Computed values

Compound & Symmetry & System & measured & Theory & Remark & Result \\
\hline
yttrium dicarbide & Fmmm & - & - & LDA & - & mean density of states in a window of roughly ±0.4 eV centred on E$_{F}$ 0.270 states/eV per atom \\
cadmium carbodiimide & R-3m & - & volume 13.10 Å³/atom (diffraction) & vdW-DF3-opt1 & - & volume 13 Å³/atom \\
ZrPd3Si2 & P6/mmm & - & - & AM05 & - & volume 16 Å³/atom \\
Ta6AgAu3 & Amm2 & - & - & EAM (force field) & doubtful: it relaxed to a cell whose proportions differ from the given one's by over 8%; without LO-TO splitting & ω$_{max}$(Γ) 160 cm-1 \\
Sr$_{2}$Mg$_{3}$O$_{5}$ & Immm & - & - & HSE & - & calculated energy gap 3.3 eV \\
2H-tungsten(IV) sulfide & P6$_{3}$/mmc & +3.38% shear deformation between [11-20] and [0001] & unstrained WS2 (P63/mmc): highest zone-centre phonon 438.3 cm⁻¹ (powder, 300 K, infrared reflectance) & r²SCAN+D3(BJ) & without LO-TO splitting & ω$_{max}$(Γ) 445 cm-1 \\
Mg$_{2}$CdPd$_{3}$Zn$_{2}$ & Immm & - & - & PET-MAD-S 1.6 (machine-learned potential) & - & transverse acoustic velocity v$_{T}$ in polycrystalline form 2.145 km s⁻¹; Debye characteristic temperature from elastic data 285.9 K \\
Cd7S4TeSe2 & Cm & - & - & HSE & - & frequency of the highest optical mode at Γ in the computed cell 285.2 cm-1; excess enthalpy over a mechanical mixture of Imm2 Cd$_{7}$S$_{4}$Se$_{3}$ and Imm2 Cd$_{7}$S$_{4}$Te$_{3}$ 1.677 meV per atom \\
Ba$_{2}$LuVO$_{6}$ & Fm-3m & - & - & PET-OMAD-S (machine-learned potential) & - & B$_{0}$ 145 GPa \\
TiWCr$_{2}$ & Fm-3m & - & - & RPA@r²SCAN & - & E$_{form}$ 0.0 eV per atom \\
LaAuSO$_{2}$ & P2$_{1}$ & - & - & GW (G0W0 from PBE) & - & calculated energy gap 2.6 eV \\
Pt2RhSc & P4/mmm, No. 123 & uniaxial strain ε = +2% along [100] & - & HISS & - & mean density of states in a window of roughly ±0.2 eV centred on E$_{F}$ 0.549 states/eV per atom; average electron speed at the Fermi level 5.975 10⁵ m/s; E$_{strain}$ 4.150 meV per atom; tension-positive uniaxial stress 4.580 GPa \\